Calculations on GeSc2TeS3 in Imm2 with LDA yield a computed band-gap energy of 0.00 eV.
With PBE, we obtain for alpha-NiS (ε_biax = +1.2% in the (11-20) plane) a computed band-gap energy of 0.00 eV. When unstrained NiS (hexagonal NiAs-type, low-temperature phase, P63/mmc) is measured, the band gap is 0.15 eV (single crystal, optical reflectivity).
Calculations on B1 PbS (P = 8 GPa) with PBEsol yield a computed band-gap energy of 0.00 eV. In experiments on PbS (NaCl type, Fm-3m) at ambient pressure, the band gap is 0.42 eV (300 K, direct).
With r2SCAN, we obtain for Pb1 S1 Sn1 Te1 in P4/mmm (P = 2 GPa) a relative volume change of -3.759 %.
Calculations on the Pd-Fe-Co compound PdFe2Co in P-6m2 with PET-OMat-S (machine-learned potential) yield a lowest zone-centre optic mode frequency (negative when imaginary) of 55.89 1/cm.
With PBE, we obtain for ordered HgS0.25Te0.75 in P-4m2 a computed band-gap energy of 0.00 eV.
With HSE06@PBE, we obtain for cesium rubidium chloride (Cs2RbCl3) in I4/mmm a computed band-gap energy of 6.05 eV.
With PET-OMat-S (machine-learned potential), we obtain for ordered Cd0.5Zn0.5O in P3m1 (ε_biax = +0.75% in the (0001) plane) an atomic volume of 14.8 A^3/atom.
With LDA, we obtain for As1 Cu4 P3 Zn4 in P-43m (ε_biax = -1.5% in the (001) plane) a computed band-gap energy of 0.00 eV.
With RPBE+D3, we obtain for In4Ga4S3Se5 in P3m1 (+4.5% shear strain between [1-100] and [0001]) (remark: doubtful) a hole conductivity effective mass (directional harmonic mean) of 0.279 m_0.
With AM05, we obtain for hafnium nickel silicide (HfNiSi2) in Pmm2 (remark: doubtful: it includes the strain energy of another functional's geometry) a ΔHf of -0.53 eV/atom.
With PBEsol, we obtain for RuO2 in P42/mnm (-1% uniaxial strain along [001]) (remark: without LO-TO splitting) a top zone-centre optical mode of 712 1/cm. In the lab, unstrained RuO2 (rutile, P42/mnm) shows a highest zone-centre phonon of 716 cm⁻¹ (single crystal, B2g, highest of Raman-active modes only, Raman scattering).
Calculations on the Eu-Rh-Ga-Al compound EuRhGaAl3 in Pmma with PBE+U yield a maximum site-projected spin moment of 6.710 μB.
With B3LYP, we obtain for CdI2-type ZrSe2 a computed smallest valence-to-conduction band gap at the same k-point of 2.154 eV. Measurements on it find a smallest direct gap of 1.61 eV.
Calculations on ruthenium cobalt platinum silicide (RuCoPtSi6) in Imm2 (ε_biax = +1.5% in the (100) plane) with LAK yield a density of states within about 0.2 eV of the Fermi energy of 0.175 states/eV per atom, a strain energy Es of 6.097 meV per atom and a half-trace of the in-plane stress tensor (compression negative) of 4.743 GPa.
Calculations on HfTi3O8 in C2/m (+1.6% uniaxial strain along [001]) with RPBE yield a computed band-gap energy of 1.93 eV.
Calculations on the Sc-Ga-Bi compound Sc2GaBi3 in P-6m2 (keeping the Sc2AlBi3 lattice) with PBEsol yield a density of states within about 0.2 eV of the Fermi energy of 0.671 states/eV per atom.
With r2SCAN, we obtain for anatase TiO2 in I41/amd (started as C2/c) a ΔHf of -3.37 eV/atom. When it is measured, the formation enthalpy is -938.7 kJ/mol, or -3.243 eV/atom (anatase, 298.15 K).
Calculations on tantalum oxide (Ta2O5) in Cmmm with HSE06@PBE yield a computed band-gap energy of 3.94 eV. In the lab, Ta2O5 (phase not stated) shows a band gap of 4.0 eV (approximate).
Calculations on MoVS2Se2 in P-6m2 (on the lattice of MoReS2Se2) with LDA yield a computed band-gap energy of 0.00 eV.
With CHGNet 0.3.0 (machine-learned potential), we obtain for the Cu-Pd-Ni-Ga compound CuPdNiGa in F-43m (P = 5 GPa) an atomic volume of 12.6 A^3/atom.
With PET-OMat-S+D3(BJ) (machine-learned potential), we obtain for a sheet of HfZrS2Se2 (-1% biaxial strain in its plane) (remark: without LO-TO splitting) a top zone-centre optical mode of 312 1/cm.
With GFN1-xTB (tight binding), we obtain for 27R-SiC (ε_biax = -0.5% in the (0001) plane) a computed band-gap energy of 2.32 eV. Experiment gives unstrained SiC (6H, P63mc) a band gap of 2.86 eV (298 K, indirect).
Calculations on SnPbSeTe in Cm with SevenNet-l3i5 (machine-learned potential) yield an atomic volume of 31.5 A^3/atom.